Ca3VN3 (Cmcm): calculated and measured properties

Volume: measured: 16.04 Å³/atom (diffraction) | calculated: HSE06 15.78 Å³/atom; PBEsol 15.49 Å³/atom; r²SCAN 15.82 Å³/atom; MACE-MPA-0 (machine-learned potential) 16.03 Å³/atom; r2SCAN+D3(BJ) 15.58 Å³/atom; r2SCAN+rVV10 15.68 Å³/atom; WC 15.53 Å³/atom; PET-OMAD-S (machine-learned potential) 15.49 Å³/atom; PET-OMat-S (machine-learned potential) 16.08 Å³/atom; r2SCANh 15.76 Å³/atom; PBE 16.07 Å³/atom; optB88-vdW 15.89 Å³/atom